DFT results

alpha-Bi2O3 (P21/c), (010) surface, 12.1 Å film by PBE+D4 (remark: doubtful: it includes the strain energy of another functional's geometry) -> γ_surf 0.59 J/m^2
Mg4ZnCdO6 (C2/m) by DFT (PBEsol) -> calculated density 5.084 g/cm³, mean nearest-neighbour distance 2.077 Å, cell length a 5.281 Å, b 9.213 Å, c-axis lattice parameter 5.277 Å, conventional unit cell angle β 109.3 degrees
LaCo2B2 (I4/mmm) by DFT (PBEsol) -> heat of formation -0.52 eV per atom
MnFeNi2 (I-4m2) by MEAM (force field) (remark: not the ground state; without LO-TO splitting) -> highest phonon wavenumber at q = 0 (without LO–TO splitting) 267 1/cm
In5GaAl2P8 (Fmm2) by revPBE+D3(BJ) (remark: doubtful: it includes the strain energy of another functional's geometry) -> heat of formation -0.25 eV per atom
HfTiGa2As2 (C2) by DFT (PBEsol) -> wavenumber of the lowest-lying optical phonon at the Brillouin zone centre (negative if imaginary) 79.06 1/cm
Al2CO (P-6m2), (11-20) surface, 5.2 Å film by HSE06@PBE -> IP 5.39 eV
rutile-type SiO2, (100)-oriented surface, 12.6 Å thick by HSE06@PBE -> calculated energy band gap 6.74 eV; vs experiment: bulk SiO2 (P42/mnm): optical gap = 8.75 eV (single crystal, 290 K, optical absorption threshold)